Calculated properties

KTiVCl<sub>6</sub> (C2/c) by DFT-HSE06 → calculated smallest valence-to-conduction band separation at the same k-point 2.33 eV
K<sub>2</sub>Cu<sub>3</sub>As<sub>4</sub>O<sub>12</sub> (C2/m) by DFT-r2SCAN → calculated smallest valence-to-conduction band separation at the same k-point 1.56 eV
CuSnO(AsO<sub>4</sub>) (C2/c) by DFT-HSE06 → calculated smallest valence-to-conduction band separation at the same k-point 0.96 eV, calculated E<sub>g</sub>^SOC 0.70 eV, calculated minimum direct band gap with spin-orbit coupling 0.92 eV
Sr<sub>3</sub>Ga<sub>2</sub>N<sub>4</sub> (C2/c) by DFT-HSE06 → calculated smallest valence-to-conduction band separation at the same k-point 2.74 eV, calculated E<sub>g</sub>^SOC 2.74 eV
rock-salt CaSe (Fm-3m) by DFT-HSE06 → calculated smallest valence-to-conduction band separation at the same k-point 4.01 eV, calculated E<sub>g</sub>^SOC 2.82 eV, calculated minimum direct band gap with spin-orbit coupling 3.89 eV; vs experimental value: smallest direct gap = 4.9 eV, band gap = 3.85 eV (NaCl structure, 2 K, indirect, X-Gamma)
SrThBr<sub>6</sub> (C2/m) by DFT-HSE06 → calculated smallest valence-to-conduction band separation at the same k-point 5.13 eV, calculated E<sub>g</sub>^SOC 4.94 eV, calculated minimum direct band gap with spin-orbit coupling 5.07 eV
VCl<sub>2</sub>F (C2/m) by DFT-HSE06 → calculated smallest valence-to-conduction band separation at the same k-point 2.71 eV
SrNi<sub>2</sub>P<sub>3</sub> (P2<sub>1</sub>/c) by DFT-HSE06 → calculated smallest valence-to-conduction band separation at the same k-point 0.49 eV, calculated E<sub>g</sub>^SOC 0.39 eV, calculated minimum direct band gap with spin-orbit coupling 0.50 eV
ZnRhF<sub>7</sub> (Imma) by DFT-HSE06 → calculated smallest valence-to-conduction band separation at the same k-point 2.13 eV
Cs<sub>2</sub>Cr(SO<sub>4</sub>)<sub>2</sub>·6H<sub>2</sub>O (P2<sub>1</sub>/c) by r2SCAN+U → calculated smallest valence-to-conduction band separation at the same k-point 2.32 eV
ZrSb4O12 (I4/mmm) by DFT-HSE06 → calculated smallest valence-to-conduction band separation at the same k-point 3.07 eV, calculated E<sub>g</sub>^SOC 3.00 eV, calculated minimum direct band gap with spin-orbit coupling 3.07 eV
Pu<sub>2</sub>OSeBr<sub>2</sub> (Pmc2<sub>1</sub>) by r2SCAN+rVV10 → calculated smallest valence-to-conduction band separation at the same k-point 0.53 eV
strontium amide (I4<sub>1</sub>/amd) by DFT-HSE06 → calculated smallest valence-to-conduction band separation at the same k-point 3.89 eV, calculated E<sub>g</sub>^SOC 3.75 eV
KNpVCl6 (P-31c) by DFT-HSE06 → calculated smallest valence-to-conduction band separation at the same k-point 3.79 eV
BaAgSbSe<sub>3</sub> (C2/c) by DFT-HSE06 → calculated smallest valence-to-conduction band separation at the same k-point 1.76 eV, calculated E<sub>g</sub>^SOC 1.72 eV, calculated minimum direct band gap with spin-orbit coupling 1.74 eV
CaLa2ZrO6 (R-3) by DFT-r2SCAN → calculated smallest valence-to-conduction band separation at the same k-point 4.80 eV
MnScPaO6 (P312) by r2SCAN+U → calculated smallest valence-to-conduction band separation at the same k-point 2.56 eV, calculated E<sub>g</sub>^SOC 2.42 eV
Cs<sub>2</sub>GaVBr<sub>6</sub> (Fm-3m) by r2SCAN+U+rVV10 → calculated smallest valence-to-conduction band separation at the same k-point 0.92 eV
Ba<sub>2</sub>Co(SeO<sub>3</sub>)<sub>2</sub>Cl<sub>2</sub> (Pnnm) by DFT-HSE06 → calculated smallest valence-to-conduction band separation at the same k-point 4.88 eV
C<sub>12</sub>H<sub>14</sub>Cl<sub>4</sub>N<sub>2</sub>O<sub>2</sub>U (P-1) by DFT-HSE06 → calculated smallest valence-to-conduction band separation at the same k-point 4.28 eV, calculated E<sub>g</sub>^SOC 3.94 eV, calculated minimum direct band gap with spin-orbit coupling 3.95 eV
K<sub>2</sub>Ce(NO<sub>3</sub>)<sub>6</sub> (P2<sub>1</sub>/c) by DFT-HSE06 → calculated smallest valence-to-conduction band separation at the same k-point 3.21 eV, calculated E<sub>g</sub>^SOC 3.06 eV, calculated minimum direct band gap with spin-orbit coupling 3.06 eV
Ca<sub>2</sub>SnMoO<sub>6</sub> (P2<sub>1</sub>/c) by DFT-HSE06 → calculated smallest valence-to-conduction band separation at the same k-point 1.76 eV
NdYbSe3 (Cmcm) by DFT-HSE06 (remark: 4f levels left out) → calculated smallest valence-to-conduction band separation at the same k-point 1.16 eV
KLiTiN<sub>2</sub> (C2/m) by DFT-r2SCAN → calculated smallest valence-to-conduction band separation at the same k-point 2.62 eV